Computed values

formula  symmetry  case  experimental value  method  remark  result
SiO2  C2  C substituting for Si (site 1 of 4), 12.5% C  undoped SiO2 (phase not stated): band gap 8.8 eV (approximate value)  LDA  -  calculated widest gap near the Fermi level 6.075 eV; calculated gap between filled and empty levels 6.075 eV
K2HfH6  P-62m, no. 189  -  -  WC  -  electron effective mass 1.51 electron masses
Au4Sn3Sb  Pmm2, no. 25  -  -  r2SCAN  -  density of states within about 0.4 eV of the Fermi level 0.419 states/eV per atom
Pd4Au5  -  thin (100)-oriented layer, about 8 Å thick ({110} on the underlying cubic axes), with Ag for the outermost Au  -  HSE06  -  work function 4.7 eV
FeB(001) surface  Pnma, no. 62  7.9 Å film  -  PBEsol  -  surface energy 3.3 J/m²
1T-NbTe2  -  nanosheet, 1 layer  -  LDA  -  density of states within about 0.2 eV of the Fermi level 0.754 states/eV per atom
TiW2CrN2(110) surface  P4mm, no. 99  6.3 Å film  -  r2SCAN  -  work function 3.9 eV
InSbO3  R3m  -  -  MACE-MPA-0 (machine-learned potential)  -  bulk modulus 64 GPa
TaVSi  P4/nmm  (100) surface, 15.8 Å film  -  r2SCAN  -  density of states within about 0.2 eV of the Fermi level 0.613 states/eV per atom
K5CuSb2  R-3m, no. 166  Ni_Cu, 1 in 4  -  SevenNet-0 (machine-learned potential)  -  substitution energy 0.7 eV
BaCu2GeS4  P3_121, no. 152  As_S (site 1 of 2), 1 in 36  undoped BaCu2GeS4 (P3121): band gap 2.47 eV (powder)  HSE06  -  calculated widest gap near the Fermi level 1.306 eV; calculated gap between filled and empty levels 0.810 eV; net spin moment of the cell 1 μB; largest spin moment on one atom 0.288 μB
LiO8  P-1  K substituting for Li, 1 in 4  -  optB88-vdW  doubtful: the average over energy may be far from the value at the Fermi level itself, and can even change the other way  density of states within about 0.4 eV of the Fermi level 0.311 states/eV per atom
Hf3SnO8  P2  S substituting for O (site 1 of 4), 1 in 16  -  PBEsol  -  substitution energy 4.7 eV
CuIrS2(100) surface  C2/m, no. 12  5.8 Å film  -  HSE06  -  mean distance to the nearest neighbour 2.356 Å; distance between the film's outermost nuclei 4.865 Å; shortest distance between two atoms 2.343 Å
double perovskite MgLa2GeO6  -  -  -  PBEsol  -  lattice constant a 5.510 Å; lattice constant c 13.25 Å
Zr3GaN  Cmcm, no. 63  -  -  MACE-MPA-0 (machine-learned potential)  -  bulk modulus 147 GPa